{"compound": "barium yttrium oxide", "space_group": "Fd-3m", "method": "r2SCAN50", "volume [Å³ per atom]": 17.2}
{"compound": "V₃Zn₆Al₂Ga", "space_group": "C2/m", "system": "under biaxial strain of -0.75% in the (001) plane", "method": "PBEsol", "volume [Å³ per atom]": 13.4}
{"compound": "CsNaAg₂Se₂", "space_group": "P-3m1", "method": "PET-OMAD-S (machine-learned potential)", "volume [Å³ per atom]": 25.8}
{"compound": "VF₂Cl₂", "space_group": "P2/c", "system": "at p = 3 GPa", "method": "rVV10", "volume [Å³ per atom]": 16.7}
{"compound": "Sr₆ZrO₈", "space_group": "Fm-3m", "system": "at p = 6 GPa", "method": "r2SCAN", "volume [Å³ per atom]": 16.5}
{"compound": "ZrSnO₄", "space_group": "Cmmm", "method": "rigid-ion Morse (force field)", "volume [Å³ per atom]": 12.4}
{"compound": "TlInS2-II", "space_group": "R-3m", "method": "PBEsol", "volume [Å³ per atom]": 23.4, "observed": "volume = 23.39 Å³/atom (diffraction)"}
{"compound": "MnAgF₆", "space_group": "R-3", "method": "PBEsol", "volume [Å³ per atom]": 12.8}
{"compound": "Ca₃STe₂", "space_group": "I4/mmm", "method": "PET-OMat-S (machine-learned potential)", "volume [Å³ per atom]": 29.7}
{"compound": "Sr₂Ru₄Si₂AsP", "space_group": "Amm2", "method": "mBEEF", "volume [Å³ per atom]": 18.3}
{"compound": "YAuF₆", "space_group": "R-3", "method": "SevenNet-l3i5 (machine-learned potential)", "remark": "doubtful: it relaxed to a cell whose proportions differ from the given one's by over 8%", "volume [Å³ per atom]": 16.1}
{"compound": "LaFe₂", "space_group": "Fd-3m", "method": "PBEsol", "volume [Å³ per atom]": 16.1}
{"compound": "Ag₂ZnIn", "space_group": "R3m", "method": "r2SCAN", "volume [Å³ per atom]": 19.4}
{"compound": "Hf₃TiCN₃", "space_group": "P4/mmm", "method": "r2SCAN+D3(BJ)-ATM+SOC", "volume [Å³ per atom]": 11.3}
{"compound": "Ag₂CuIn", "space_group": "Pmm2", "method": "PBEsol", "volume [Å³ per atom]": 16.6}
{"compound": "Cu₂Ga₃", "space_group": "P-3m1", "system": "+0.75% uniaxial deformation along [0001]", "method": "r2SCAN", "volume [Å³ per atom]": 15.0}
{"compound": "Pb₂HgSnSe₄", "space_group": "P2/m", "method": "MACE-MPA-0 (machine-learned potential)", "volume [Å³ per atom]": 27.8}
{"compound": "Ba₂SrSnO", "space_group": "P4/mmm", "method": "r2SCAN", "volume [Å³ per atom]": 31.0}
{"compound": "K₃Hf₂ZrTe₆", "space_group": "Cm", "method": "PBEsol", "remark": "doubtful: it relaxed to a cell whose proportions differ from the given one's by over 8%", "volume [Å³ per atom]": 30.0}
{"compound": "BaPdZnIn", "space_group": "R3m", "method": "r2SCAN", "volume [Å³ per atom]": 26.9}
{"compound": "InGa₂Al₃P₆", "space_group": "P3m1", "method": "PBEsol", "volume [Å³ per atom]": 21.1}
{"compound": "Ga₃AlN₄", "space_group": "Amm2", "system": "+1.5% uniaxial deformation along [001]", "method": "GFN1-xTB (tight binding)", "volume [Å³ per atom]": 12.8}
{"compound": "Na₂LaSbTe₄", "space_group": "P2/m", "method": "PET-OMat-S (machine-learned potential)", "volume [Å³ per atom]": 33.9}
{"compound": "Ti₃Mn₂Fe", "space_group": "P4/mmm", "method": "PBEsol", "volume [Å³ per atom]": 12.6}
{"compound": "L12 PdCu3", "space_group": "Pm-3m", "method": "LDA", "volume [Å³ per atom]": 11.8, "observed": "volume = 12.56 Å³/atom (diffraction)"}
{"compound": "Ba2AuIn3", "space_group": "Cm", "system": "-3% biaxial strain in the (001) plane", "method": "HSE06", "volume [Å³ per atom]": 30.1}
{"compound": "HfTa₂Nb₃C₆", "space_group": "P4/mmm", "method": "HSE06", "volume [Å³ per atom]": 11.2}
{"compound": "La2AuAl7", "space_group": "P4mm", "method": "HSE06", "volume [Å³ per atom]": 21.0}
{"compound": "AuInSe₂", "space_group": "P1", "method": "r2SCAN-L", "volume [Å³ per atom]": 27.7}
{"compound": "Zr₂AuZn", "space_group": "P4mm", "method": "AM05", "volume [Å³ per atom]": 18.8}
{"compound": "La₂ZrScGe₂", "space_group": "Immm", "method": "r2SCAN+D3(BJ)-ATM", "volume [Å³ per atom]": 25.4}
{"compound": "TiNbC₂", "space_group": "P-6m2", "method": "PBEsol", "volume [Å³ per atom]": 12.4}